| crystal | space group | system | functional | remark | result | measured |
|---|---|---|---|---|---|---|
| In3AsSb2 | Imm2 | - | PET-OMat-S (machine-learned potential) | - | atomic volume 34.1 A^3/atom | - |
| cubic Ag | Im-3m | - | AM05 | - | atomic volume 16.8 A^3/atom | Ag (Fm-3m): volume = 16.87 Å³/atom (diffraction) |
| rhombohedral Ga2 In1 O6 Sc1 | R3 | - | PBE | - | atomic volume 11.3 A^3/atom | - |
| WNi | P4/mmm | -3.6% biaxial strain in the (001) plane | PBEsol | - | cell parameter a 2.556 Å; unit-cell edge length c 3.864 Å; density 15.95 g cm⁻³; nearest-neighbor distance averaged over all atoms 2.556 Å; shortest center-to-vertex distance in the W coordination polyhedron 2.556 Å; longest W bond length in the first coordination shell 2.646 Å | - |
| HfO2 | P42/nmc | +1.5% biaxial strain in the (001) plane | PBE | - | strain energy 8.531 meV/atom; mean in-plane stress σ∥ (positive = tensile) 8.127 GPa | - |
| In1 N1 | - | - | MS2 | doubtful: it includes the strain energy of another functional's geometry | enthalpy of formation 0.05 eV atom⁻¹ | formation enthalpy = -17.6 kJ/mol (wurtzite, 298 K) |
| hexagonal Ba2 C1 Cu2 S1 | P-6m2 | - | PET-MAD-S 1.6 (machine-learned potential) | without LO-TO splitting | highest phonon wavenumber at q = 0 (without LO–TO splitting) 301 cm^-1 | - |
| tetragonal Ba3 O9 Ti2 Zr1 | P4/mmm | [110]–[001] shear strain: +1.5% | rigid-ion Morse (force field) | - | strain energy 1.044 meV/atom; shear component of the stress tensor 1.647 GPa | - |
| tetragonal Nb1 O2 | I4_1/a | (001) plane strained biaxially by -1.5% | MACE-MPA-0 (machine-learned potential) | - | strain energy 4.541 meV/atom; mean in-plane stress σ∥ (positive = tensile) -3.949 GPa | - |
| α-Si3N4 | - | +2.4% biaxial strain in (0001), no Poisson relaxation | GFN1-xTB (tight binding) | - | strain energy 17.21 meV/atom; mean in-plane stress σ∥ (positive = tensile) 9.669 GPa | - |
| tetragonal O3 Sr1 Ti1 | P4mm | - | r2SCAN | - | atomic volume 12.0 A^3/atom | O3 Sr1 Ti1 (Pm-3m): volume = 11.91 Å³/atom (diffraction) |
| Ta3WC4 | C2/c | - | PBE | - | atomic volume 10.9 A^3/atom | - |
| orthorhombic Al2 In1 Sb3 | Imm2 | - | r2SCAN | - | calculated direct band gap 1.370 eV | - |
| wurtzite InAs | P6_3mc | uniaxial strain ε = -1% along [1-100] | PBE | - | atomic volume 29.5 A^3/atom | unstrained InAs (F-43m): volume = 27.79 Å³/atom (diffraction) |
| orthorhombic ordered Ta0.5Nb0.5O2 | Pmmm | uniaxial strain ε = -0.5% along [010] | r2SCAN | - | longest Nb bond length in the first coordination shell 2.100 Å; strain averaged over the two transverse directions 0.117 % | - |
| I2 S1 Sb2 Se1 | - | isolated sheet | r2SCAN+D3(BJ) | - | harmonic mean of the directional hole effective masses 2.560 m0 | - |